First-principles data

LuSF [No. 129]
functional: r2SCANh
calculated smallest direct gap: 2.40 eV
crystal density: 8.18 g/cm3
lab value: LuSF (hexagonal β, P63/mmc): density = 6.73 g/cm³ (X-ray density)

cinnabar-type HgSe
functional: HSE06 hybrid DFT
calculated smallest direct gap: 1.62 eV
lab value: HgSe (F-43m): band gap = 0.0 eV (zero-gap material)

Er2O2(SO4) [I-42m]
functional: HSE06 hybrid DFT
remark: 4f levels left out
calculated smallest direct gap: 7.45 eV

Fe3VO6 [No. 7]
functional: r2SCAN+U
calculated smallest direct gap: 1.23 eV

AlNb3O6 [No. 182]
functional: r2SCAN meta-GGA
calculated smallest direct gap: 1.76 eV

Rb2PtSe2 [No. 71]
functional: HSE06 hybrid DFT
calculated smallest direct gap: 2.68 eV

Cs5Co2O7 [No. 64]
functional: HSE06 hybrid DFT
calculated smallest direct gap: 2.81 eV
crystal density: 4.39 g/cm3

K2GeBr6 [No. 225]
functional: HSE06+D3
calculated smallest direct gap: 1.57 eV
crystal density: 3.95 g/cm3
energy above the convex hull of competing phases: 40 meV/atom

YZn3P3 [No. 160]
functional: HSE06 hybrid DFT
calculated smallest direct gap: 1.99 eV

Rb2CrHfO4 [No. 10]
functional: r2SCAN meta-GGA
calculated smallest direct gap: 2.10 eV

VOF [No. 31]
functional: r2SCAN+U
calculated smallest direct gap: 0.62 eV

H3B7O9 [No. 146]
functional: DFT (PBE)
calculated smallest direct gap: 6.08 eV

FrRaBiThO6 [No. 131]
functional: HSE06 hybrid DFT
calculated smallest direct gap: 2.98 eV

Ba2La2Cu2ZnSiO10 [No. 41]
functional: HSE06 hybrid DFT
calculated smallest direct gap: 3.36 eV

LaMoN3 [Pna21]
functional: HSE06 hybrid DFT
calculated smallest direct gap: 1.73 eV

δ-AlO(OH) [No. 31]
functional: r2SCAN0
calculated smallest direct gap: 9.42 eV
crystal density: 3.59 g/cm3
energy above the convex hull of competing phases: 29 meV/atom
lab value: density = 3.533 g/cm³ (δ)

CsRbPa2Se6 [No. 38]
functional: HSE06 hybrid DFT
calculated smallest direct gap: 2.03 eV

Si16Sb8As30Te9 [No. 147]
functional: HSE06 hybrid DFT
calculated smallest direct gap: 0.63 eV

Ba2LaBiO6 [No. 12]
functional: HSE06 hybrid DFT
calculated smallest direct gap: 3.71 eV
lab value: band gap = 1.6 eV (optical absorption)

SrI2 [No. 225]
functional: DFT (PBE)
calculated smallest direct gap: 3.18 eV

Cs2MnCl6 [Fm-3m]
functional: DFT (PBE)
calculated smallest direct gap: 1.60 eV

Na2GeO3 [No. 36]
functional: r2SCAN meta-GGA
calculated smallest direct gap: 4.06 eV

Cs4SnCl6 [No. 128]
functional: r2SCAN+rVV10
calculated smallest direct gap: 3.81 eV

Cs2CrSnCl6 [C2/c]
functional: r2SCAN+U+rVV10
calculated smallest direct gap: 2.22 eV